First-principles data

SnGeO4 (space group Cmmm) (+1.5% uniaxial strain along [100]) was studied in PBE, where its lattice constant a equals 6.625 Å, its lattice constant b equals 6.659 Å, its lattice constant c equals 3.066 Å, its density equals 6.269 g/cm³, its mean distance to the nearest neighbour equals 1.965 Å and its shortest distance from Ge to its first shell of neighbours equals 1.940 Å.

Experiment gives La3Tl (Pm-3m) a = 5.06 Å (diffraction). Within PBEsol, La<sub>3</sub>Tl (space group No. 221) is found to have a lattice constant a of 4.969 Å, a density of 8.405 g/cm³, a mean distance to the nearest neighbour of 3.514 Å, a shortest distance from La to its first shell of neighbours of 3.514 Å and a longest distance from La to its first shell of neighbours of 3.514 Å.